Calculated properties

With HSEsol, we obtain for Rb2TeBr2Cl4 (space group I4/m) a calculated minimum vertical gap between the valence and conduction bands of 3.33 eV, a calculated band-gap energy (incl. SOC) of 2.85 eV, a D$_{calc}$ of 3.50 g cm⁻³ and a decomposition energy (negative if stable) of 1 meV per atom.
With r2SCAN+rVV10, we obtain for monoclinic FeCl$_{3}$·2H$_{2}$O (space group C2/m) a ΔE$_{f}$ of -1.11 eV atom⁻¹.
Calculations on CsKV2S4 (space group I-4) with DFT (PBE) yield a largest local moment of 1.72 μ_B, a saturation magnetic polarisation J$_{s}$ of 0.20 T, a magnitude of the spin polarization at the Fermi level of 100 % and an energy of the lowest non-ferromagnetic order relative to the ferromagnetic state of 61 meV per magnetic atom.
With r2SCAN+U, we obtain for cubic Fe$_{2}$Sc$_{3}$B$_{3}$O$_{12}$ (space group Ia-3d) a ΔE$_{f}$ of -2.84 eV atom⁻¹.
With r2SCAN+rVV10, we obtain for rhombohedral Pb$_{2}$BiTe$_{4}$ (space group R-3m) a ΔE$_{f}$ of -0.33 eV atom⁻¹.
Calculations on α-KHF2 (space group I4/mcm) with DFT (PBE) yield a V/N of 14.3 Å^3/atom. Experiment gives KHF2 (I4/mcm) a volume of 13.68 Å³/atom (diffraction).
Calculations on calcite CaCO$_{3}$ (space group R-3c) with hybrid DFT (HSE06) yield a calculated band gap of 7.12 eV.
Calculations on hexagonal NaSnN (space group P6$_{3}$mc) with DFT (PBE) yield a ΔE$_{f}$ of -0.07 eV atom⁻¹.